When theta-CuGa₂ [P4/mmm] is calculated with r2SCAN, the density of electronic states g(E) within roughly 0.2 eV on either side of the Fermi level is 0.243 states/eV per atom and the mean carrier speed at the Fermi energy is 11.12 10⁵ m/s.
We ran r2SCAN on tetragonal Pb₂SSe [P4/nmm] (-0.8% [001] uniaxial strain) and found that its unit-cell edge length a is 4.301 Å, its c-axis length is 12.08 Å, its ρ is 7.808 g/cm^3, its average distance from each atom to its closest neighbor is 2.976 Å, its shortest Pb–neighbor distance in the first coordination shell is 2.941 Å and its longest Pb–neighbour distance in the first coordination sphere is 3.095 Å.
When Ba3Sn2O7 [I4/mmm] is calculated with LDA, the computed bandgap energy is 1.80 eV.
We ran PBEsol on B32 InLi and found that its V/N is 19.5 Å^3/atom. Experiment gives InLi (Fd-3m) a volume of 19.53 Å³/atom (diffraction).
We ran PBE on tetragonal Ba₂PPd₄Sb₃ [P4mm] and found that its E_form is -0.69 eV/atom.
We ran rev-vdW-DF2 on HfZrN2 [P4/mmm] (-1% uniaxial strain along [100]) (remark: without LO-TO splitting) and found that its maximum zone-center phonon frequency (no LO-TO splitting) is 536 cm⁻¹.
When MnCo7 [Pmm2] is calculated with PBE (remark: doubtful), the E_form is 0.03 eV/atom.
When a 2D sheet of S₂Ta is calculated with r2SCAN, the vacuum work function is 5.07 eV.